Computed values

formula; symmetry; case; observed; method; result
ZrPd2Sb; P6_3/mmc, #194; at the lattice parameters of ZrNi2Sb; -; DFT-PBEsol; "mean density of states in a window of roughly ±0.2 eV centred on EF 0.536 states/eV per atom; Hill-averaged shear modulus GH 80.51 GPa; isotropic Young's modulus in the Voigt–Reuss–Hill (VRH) scheme 223.0 GPa; second-order elastic constant C11 463.8 GPa; second-order elastic constant C12 337.7 GPa; second-order elastic constant C13 234.5 GPa"
SrAg3; P63/mmc; -; -; DFT-r2SCAN; E − E(R-3m) -18.31 meV atom⁻¹
cubic perovskite BaBiO3; -; -; -; HSE12s; computed energy band gap 0.00 eV
SnSeTe; I212121; -; -; B1WC; computed energy band gap 1.94 eV
Bi2Se3; R-3m, #166; pressurized to 2 GPa; Bi2Se3 (R-3m) at ambient pressure: volume = 28.38 Å³/atom (diffraction); DFT-PBEsol; V/N 25.6 Å^3/atom
Mn5Co6Ge; Immm, #71; -1% [001] uniaxial strain; -; DFT-PBEsol; "longest Co–X distance (X = first-shell neighbor) 2.452 angstrom; average Poisson strain 0.277 %"
Li2MgBr4; Cmmm, #65; +0.8% [010] uniaxial strain; -; DFT-HSE06; "computed smallest valence-to-conduction band gap at the same k-point 5.838 eV; strain energy 0.119 meV atom⁻¹; uniaxial stress σ (positive in tension) 0.204 GPa"
RuCo4NiIn2; R-3m, #166; -; -; DFT-r2SCAN; formation energy per atom 0.14 eV atom⁻¹
Mg5SnS4Te2; P3m1; -; -; DFT-r2SCAN; V/N 27.7 Å^3/atom
87R-SiC; R3m; -; SiC (α, P63mc): band gap = 2.9 eV (indirect, approximate); DFT-HSE06; computed energy band gap 2.89 eV
Sr2TiSnO6; Fm-3m; -; -; MACE-MPA-0 (machine-learned potential); V/N 13.0 Å^3/atom
SrLa2HfO6; R-3; -; -; DFT-HSE06; "second-order elastic constant C33 152.2 GPa; second-order elastic constant C44 46.12 GPa; ν_VRH 0.266; polycrystalline P-wave velocity 5.088 km/s; vt (polycrystal) 2.873 km/s; elastic Debye temperature θD 378.9 K"